Calculated properties

PbGe2Si9C12 (P3m1) was studied in DFT-PBEsol, where its average volume per atom equals 11.2 Å³/atom. BaCaTi2O6 (P4/mmm) was studied in SevenNet-0 (machine-learned potential), where its average volume per atom equals 12.4 Å³/atom. HgSO4 (Pmn21) was studied in PBE+D3(BJ), where its average volume per atom equals 13.2 Å³/atom. In experiments on HgSO4 (Pmn21), the volume is 12.59 Å³/atom (diffraction). AgAuNi2 (C2/m) was studied in EAM (force field), where its average volume per atom equals 14.4 Å³/atom. ZnTa2S4 (P-3m1) was studied in PBE+D3(BJ), where its average volume per atom equals 16.8 Å³/atom. Hg3Mg3SeS5 (Cm) was studied in DFT-PBE, where its average volume per atom equals 25.6 Å³/atom. Within MACE-MPA-0 (machine-learned potential), Eu3LuHg2Cd2 (P-4m2) is found to have an average volume per atom of 28.8 Å³/atom. cubic TiBaO3 was studied in DFT-PBE, where its average volume per atom equals 13.1 Å³/atom. Experimentally, it has a volume of 12.86 Å³/atom (diffraction). ordered In0.5Ga0.5Se0.5Te0.5 (Cm) was studied in PBE+D3(BJ), where its average volume per atom equals 30.4 Å³/atom. Within DFT-PBE, ordered Cd0.5Zn0.5Se (P3m1) is found to have an average volume per atom of 26.6 Å³/atom. ordered Hf0.5Zr0.5C (P-6m2) was studied in DFT-PBEsol, where its average volume per atom equals 12.4 Å³/atom. Within PET-OMAD-S+D3(BJ) (machine-learned potential), ordered GaS0.5Se0.5 (P-6m2) is found to have an average volume per atom of 21.5 Å³/atom. TaSiC2 (P63mc) was studied in SevenNet-l3i5 (machine-learned potential), where its average volume per atom equals 12.4 Å³/atom. VNbZnCdO7 (P1) was studied in PET-OMat-S (machine-learned potential), where its average volume per atom equals 14.8 Å³/atom. ordered Ge0.5Si0.5O2 (Cmmm) was studied in r²SCAN+D3(BJ)-ATM, where its average volume per atom equals 8.5 Å³/atom. Within Stillinger-Weber (force field), ordered HgTe0.75Se0.25 (P-43m) is found to have an average volume per atom of 32.2 Å³/atom. Ga5P4Sb (Imm2) was studied in DFT-PBE, where its average volume per atom equals 22.4 Å³/atom. Sn2CdCaO6 (R3) was studied in MACE-MPA-0+D3(BJ) (machine-learned potential), where its average volume per atom equals 13.4 Å³/atom. Within DFT (LDA), ordered In0.5Al0.5N (P3m1) is found to have an average volume per atom of 12.6 Å³/atom. Within DFT-PBEsol, ZnCd2S3 (F222) is found to have an average volume per atom of 22.8 Å³/atom. Si5CGe4 (Imm2) was studied in GFN1-xTB (tight binding), where its average volume per atom equals 20.1 Å³/atom. Within DFT-r2SCAN, Sr2CaMoO6 (Fm-3m) is found to have an average volume per atom of 14.1 Å³/atom. In the lab, Sr2CaMoO6 (P21/c) shows a volume of 13.79 Å³/atom (diffraction). Within DFT-PBE, InGa3Sb4 (P-43m) is found to have an average volume per atom of 32.1 Å³/atom. ordered Mg0.25Zn0.75O (P3m1) was studied in rigid-ion Morse (force field), where its average volume per atom equals 11.7 Å³/atom.